First-principles data

MACE-MPA-0 (machine-learned potential) predicts that rhombohedral NaRuPb2O6 (R3) has a cell volume per atom of 14.5 Å³ per atom.
PET-MAD-S 1.6 (machine-learned potential) predicts that orthorhombic HfVCN (Pmn21) has a cell volume per atom of 10.9 Å³ per atom.
PET-OMAD-S+D3(BJ) (machine-learned potential) predicts that tetragonal scheelite BiVO4 (I41/a) (+3% biaxial strain in the (110) plane) has a cell volume per atom of 12.7 Å³ per atom. Measurements on unstrained BiVO4 (Pbcn) find a volume of 13.51 Å³/atom (diffraction).
HISS predicts that trigonal InAl5As3Sb3 (P3m1) has a cell volume per atom of 26.6 Å³ per atom.